First-principles data

compound  symmetry  case  theory  remark  result  measured
AgCuZnGeTe4  I-4  -  HSE06  doubtful  calculated band gap 0.42 eV  -
BNT  R3  lattice parameters set to NaBiHf2O6 values  HSE03+SOC  doubtful  calculated smallest direct gap 4.001 eV  unstrained Bi0.5Na0.5TiO3 (rhombohedral perovskite, R3c): band gap = 3.3 eV